SrPbTi2O6 (Fm-3m, #225)
functional: HSEsol
calculated E_g (direct): 3.347 eV

LiTaO3 (C2/c)
functional: MACE-MPA-0 (machine-learned potential)
cell volume per atom: 12 Å³/atom
experimental value: LiTaO3 (R3c): volume = 10.57 Å³/atom (293 K, diffraction)

Cr2Pt3P2 (C2/c, #15)
functional: GGA-PBE
cell volume per atom: 15 Å³/atom

TaWTi2Si4 (Pmm2), -2% biaxial strain in the (100) plane
functional: GGA-PBE
average DOS within approximately ±0.2 eV of the Fermi level: 0.468 states/eV per atom

Ag3Cu3Bi2 (Pmm2, #25), -3% biaxial strain in the (001) plane
functional: GGA-PBE
average DOS within approximately ±0.2 eV of the Fermi level: 0.403 states/eV per atom
E_strain: 9.142 meV atom⁻¹
average in-plane stress (tensile positive): -2.680 GPa

PdAuSn8 (C222), -0.75% biaxial strain in the (001) plane
functional: WC
remark: doubtful
average DOS within approximately ±0.2 eV of the Fermi level: 0.421 states/eV per atom

In4TeSeS2 (Fmm2, #42)
functional: MACE-MPA-0 (machine-learned potential)
remark: without LO-TO splitting
highest-frequency Γ mode without LO–TO splitting: 303 cm^-1

Ba4Hf3ZrS12 (P-1, #2), -3% uniaxial strain along [001]
functional: r²SCAN
remark: doubtful: the result may have an error that comes from the set-up or the analysis
average electron effective mass: 0.35 m₀

Al2SbF (P-6m2, #187)
functional: rev-vdW-DF2
crystallographic density D_x: 4.087 g/cm³
mean distance to the closest neighbouring atom: 2.545 angstrom
unit-cell edge length a: 3.063 angstrom
c: 19.47 angstrom
d_avg (Al site to first-shell neighbours): 2.635 angstrom

ZrReS4 (P-6m2)
functional: LDA
average DOS within approximately ±0.2 eV of the Fermi level: 0.595 states/eV per atom

Zr4Cu4HgGe (Cmmm), +1% biaxial strain in the (010) plane, other dimensions held
functional: GGA-PBEsol
mean distance to the closest neighbouring atom: 2.620 angstrom
shortest Zr–neighbor distance in the first coordination shell: 2.770 angstrom
longest center-to-vertex distance in the Zr coordination polyhedron: 3.262 angstrom

NiAs-type titanium monoarsenide, +0.8% biaxial strain in the (0001) plane
functional: GGA-PBEsol
cell volume per atom: 17 Å³/atom

Cs2LiBiI6 (P4/mmm, #123)
functional: PET-OMat-S (machine-learned potential)
cell volume per atom: 48 Å³/atom

CaCu2O2 (I41/amd, #141), -1.6% uniaxial strain along [110]
functional: MACE-MPA-0 (machine-learned potential)
cell volume per atom: 13 Å³/atom

B6N5P (R3)
functional: GGA-PBEsol
remark: without LO-TO splitting
highest-frequency Γ mode without LO–TO splitting: 1088 cm^-1

Hf3Si3N8 (P-6, #174)
functional: GGA-PBEsol
crystallographic density D_x: 6.490 g/cm³
mean distance to the closest neighbouring atom: 1.826 angstrom
unit-cell edge length a: 8.297 angstrom
c: 3.141 angstrom
mean Hf-site bond distance (CN = 4): 2.013 angstrom

rock-salt germanium(II) telluride
functional: GW (G0W0 from PBEsol)
calculated band gap: 0.1 eV
experimental value: GeTe (amorphous): optical gap = 0.7 eV (amorphous)

proustite (silver orthothioarsenite), -1.5% uniaxial strain along [0001]
functional: GGA-PBEsol
unit-cell edge length a: 10.69 angstrom
c: 8.650 angstrom
crystallographic density D_x: 5.762 g/cm³
mean distance to the closest neighbouring atom: 2.351 angstrom
shortest As–neighbor distance in the first coordination shell: 2.301 angstrom
longest center-to-vertex distance in the As coordination polyhedron: 2.301 angstrom
experimental value: unstrained Ag3AsS3 (proustite, R3c): a = 10.816, c = 8.695 Å, density = 5.57 g/cm³ (298 K)

ZrSiC2 (P63mc, #186), -2% biaxial strain in the (10-10) plane
functional: GGA-PBEsol
cell volume per atom: 13 Å³/atom

Co3PdSi4 (R3, #146)
functional: PET-OMat-S (machine-learned potential)
remark: without LO-TO splitting
highest-frequency Γ mode without LO–TO splitting: 394 cm^-1

Pb2SnSe2Te (I4mm, #107)
functional: PBE0@PBE
calculated E_g (direct): 0.581 eV

HfTaAlC (P-3m1), -1.2% uniaxial strain along [0001]
functional: GGA-PBE
cell volume per atom: 15 Å³/atom

IrPtNi2Si4 (Pm, #6), +2% biaxial strain in the (100) plane
functional: MACE-MPA-0 (machine-learned potential)
cell volume per atom: 14 Å³/atom

Ru3Co (Imm2), -3% uniaxial strain along [010]
functional: LDA
average DOS within approximately ±0.2 eV of the Fermi level: 1.081 states/eV per atom
Fermi velocity averaged over the Fermi surface: 3.778 10⁵ m/s
near-E_F spin polarization: 5.04 %
largest atomic spin magnetic moment: 0.328 μ_B